[DFT (r2SCAN)] Mo3W2TaC6 [P3m1], -0.75% biaxial strain in the (0001) plane: perpendicular strain ε⊥ along the (0001) normal = 0.275 %
[PBEsol+D3(BJ)] wurtzite indium(III) arsenide [P63mc]: GH = 25.46 GPa, Young's modulus (Voigt–Reuss–Hill average) = 66.86 GPa, c11 = 95.97 GPa, c12 = 45.97 GPa, c13 = 34.84 GPa, c33 = 113.3 GPa; vs measured: InAs (F-43m): shear modulus = 30.5 GPa (isotropic average), Young's modulus = 74 GPa
[DFT-PBEsol] Al2ScLuO6 [Fm-3m]: c44 = 139.3 GPa
[DFT-PBEsol] CdCrSTe [P3m1]: net magnetic moment μ = 0.86 Bohr magnetons per atom
[DFT (LDA)] MgO2 (magnesium peroxide) [R-3m], +1.8% shear strain between [1-100] and [0001]: calculated bandgap energy = 2.53 eV; vs measured: MgO2 (Pa-3): optical gap = 4.41 eV (nanostructure, UV-Vis absorption)
[DFT-PBEsol] tetragonal WSi2 [I4/mmm], -3% uniaxial strain along [100], other dimensions held: near-Fermi-level density of states (DOS, window half-width ≈ 0.2 eV) = 0.100 states/eV per atom, strain energy Es = 17.80 meV per atom, σ_uniaxial (tensile > 0) = -14.50 GPa
[PET-OMAD-S (machine-learned potential)] Ge3Si3N8 [P-6], +2% biaxial strain in the (0001) plane (remark: without LO-TO splitting): highest Γ-point phonon frequency = 932 cm^-1
[DFT (r2SCAN)] TaW2ReS8 [P2/m]: near-Fermi-level density of states (DOS, window half-width ≈ 0.4 eV) = 0.493 states/eV per atom
[DFT-PBEsol] shandite-type Sn2Ni3S2 [R-3m], +1% biaxial strain in the (10-10) plane: volume per atom = 16.0 Å^3/atom; vs measured: unstrained Sn2Ni3S2 (R-3m): volume = 16.25 Å³/atom (diffraction)
[SevenNet-0 (machine-learned potential)] Sr3Ba3Cs2 [R3m]: volume per atom = 64.0 Å^3/atom
[GW (G₀W₀@LDA)] GeSnO4 [Cmmm]: calculated bandgap energy = 2.86 eV
[DFT-PBEsol] CuNiSeTe [R3m], at 8 GPa: volume per atom = 16.0 Å^3/atom
[PET-MAD-S 1.6 (machine-learned potential)] Au3KS2 [C2/m], +0.75% uniaxial strain along [001]: strain energy Es = 0.116 meV per atom, σ_uniaxial (tensile > 0) = 0.038 GPa
[SevenNet-0 (machine-learned potential)] Ni2PtCoSi4 [Pm]: incompressibility = 166 GPa
[DFT-PBEsol] Ga2MgGeN4 [Pmm2], -2% biaxial strain in the (001) plane: longest N–neighbour distance in the first coordination sphere = 2.075 Å, perpendicular strain ε⊥ along the (001) normal = 2.257 %
[DFT (r2SCAN)] Cd3SSe2 [Immm]: volume per atom = 22.2 Å^3/atom